Simulation summary

With PBE0@PBE, we obtain for Si a computed smallest valence-to-conduction band gap at the same k-point of 3.913 eV. Experiment gives it a smallest direct gap of 3.34 eV (at zone centre). Calculations on YPtSb (F-43m) with SCAN yield a computed smallest valence-to-conduction band gap at the same k-point of 0.191 eV. When it is measured, the band gap is 0.16 eV (high-temperature resistivity). With HSE06, we obtain for rhombohedral BaO3Ti a computed smallest valence-to-conduction band gap at the same k-point of 4.016 eV. Experiment gives BaO3Ti (tetragonal, P4mm) a smallest direct gap of 3.05 eV (single crystal, 298 K, from k^2 extrapolation, optical absorption edge). Calculations on AlB3N4 (P-43m, cubic) with PBEsol yield a computed smallest valence-to-conduction band gap at the same k-point of 3.474 eV. With PBE, we obtain for wurtzite BP (P63mc) a computed smallest valence-to-conduction band gap at the same k-point of 2.748 eV. Experimentally, BP (F-43m) has a smallest direct gap of 4.25 eV (film, photo- and electroreflectance). With PBEsol, we obtain for magnesite (MgCO3) (R-3c) (-0.5% biaxial strain in the (0001) plane) a computed smallest valence-to-conduction band gap at the same k-point of 5.569 eV. With GW (G0W0 from PBE), we obtain for half-Heusler NbRuSb (F-43m) a computed smallest valence-to-conduction band gap at the same k-point of 1.890 eV. Calculations on C2HfSi (R3m, rhombohedral) with GLLB-SC yield a computed smallest valence-to-conduction band gap at the same k-point of 2.492 eV. With HSEsol, we obtain for tetragonal H2Mg a computed smallest valence-to-conduction band gap at the same k-point of 5.646 eV. With HSE06@PBE, we obtain for CuAu-I AlAs2Ga (uniaxial ε_[001] = +1.6%, ε_⊥ = 0) a computed smallest valence-to-conduction band gap at the same k-point of 1.722 eV. Calculations on wurtzite CSi (under biaxial strain of +0.8% in the (11-20) plane) with GW (G0W0 from PBEsol) yield a computed smallest valence-to-conduction band gap at the same k-point of 4.976 eV. As measured, unstrained CSi (3C, F-43m) has a smallest direct gap of 6.0 eV (298 K). Calculations on Na2Te (Fm-3m) (at 4 GPa) with GW (G0W0 from LDA) yield a computed smallest valence-to-conduction band gap at the same k-point of 3.832 eV. Calculations on AlAs with B3LYP yield a computed smallest valence-to-conduction band gap at the same k-point of 3.429 eV. Measurements on it find a smallest direct gap of 3.0 eV (zincblende). Calculations on AlGaInN3 (P3m1, trigonal) (under biaxial strain of -1.6% in the (0001) plane) with PBE yield a computed smallest valence-to-conduction band gap at the same k-point of 0.673 eV. With PBE0, we obtain for KZnSb (P-6m2) (+4.5% biaxial strain in the (0001) plane) a computed smallest valence-to-conduction band gap at the same k-point of 1.593 eV. With GW (G0W0 from PBE), we obtain for half-Heusler TiNiGe (F-43m) a computed smallest valence-to-conduction band gap at the same k-point of 2.032 eV. With r²SCAN, we obtain for LiC (Immm) (+1.6% biaxial strain in the (001) plane) a computed smallest valence-to-conduction band gap at the same k-point of 3.938 eV. Calculations on OZn with HSE06+D3(BJ) yield a computed smallest valence-to-conduction band gap at the same k-point of 2.511 eV. As measured, it has a band gap of 3.4 eV. Calculations on MgSSeZn (P3m1, trigonal) ((0001)-plane biaxial strain: -1.5%, cell clamped out of plane) with PBEsol yield a computed smallest valence-to-conduction band gap at the same k-point of 1.696 eV. Calculations on IIn (Cmcm, orthorhombic) with HSE06@PBE yield a computed smallest valence-to-conduction band gap at the same k-point of 1.807 eV. Calculations on fluorite-type BaCl2 with optB88-vdW yield a computed smallest valence-to-conduction band gap at the same k-point of 5.732 eV. Calculations on GeN2Zn (R-3m, rhombohedral) (under biaxial strain of +2.4% in the (0001) plane) with HSE06@PBE yield a computed smallest valence-to-conduction band gap at the same k-point of 1.866 eV. In experiments on unstrained GeN2Zn (Pna21), the band gap is 3.42 eV (powder). Calculations on Ba2CdO6W (Fm-3m, cubic) (in the Ba2MgWO6 lattice) with PBEsol yield a computed smallest valence-to-conduction band gap at the same k-point of 3.158 eV. Calculations on MgO2Zn (R-3m, rhombohedral) with GW (G0W0 from PBE) yield a computed smallest valence-to-conduction band gap at the same k-point of 4.946 eV. Experimentally, MgO2Zn (alloy, P63mc) has a band gap of 4.5 eV (film). With PBE, we obtain for MgO (Fm-3m) (-1.5% biaxial strain in the (001) plane) a computed smallest valence-to-conduction band gap at the same k-point of 4.874 eV. As measured, unstrained MgO (Fm-3m) has a band gap of 7.8 eV. Calculations on F4K2Mg (I4/mmm, tetragonal) with optB88-vdW yield a computed smallest valence-to-conduction band gap at the same k-point of 6.766 eV. With LDA, we obtain for AlN4Sc3 (R-3m, rhombohedral) (remark: doubtful: the gap is so narrow that the bands may be crossed or inverted) a computed smallest valence-to-conduction band gap at the same k-point of 1.387 eV. Calculations on B1 BaS with PBE yield a computed smallest valence-to-conduction band gap at the same k-point of 2.265 eV. Experiment gives BaS (Fm-3m) a smallest direct gap of 3.94 eV (NaCl type, single crystal, 2 K, direct gap at X point). Calculations on InN (under biaxial strain of -3% in the (0001) plane) with r²SCANh yield a computed smallest valence-to-conduction band gap at the same k-point of 0.653 eV. When unstrained InN (P63mc) is measured, the band gap is 0.7 eV (approximate). With revPBE+D3, we obtain for AlSb (uniaxial strain ε = -1.5% along [110]) a computed smallest valence-to-conduction band gap at the same k-point of 1.464 eV. In experiments on unstrained AlSb (F-43m), the smallest direct gap is 2.22 eV (300 K). Calculations on BGaP2 (P-4m2, tetragonal) (under 4.5 GPa pressure) with GW (G0W0 from PBE) yield a computed smallest valence-to-conduction band gap at the same k-point of 1.354 eV. With PW91, we obtain for α-GeTe (R3m) (at 1 GPa) a computed smallest valence-to-conduction band gap at the same k-point of 0.710 eV.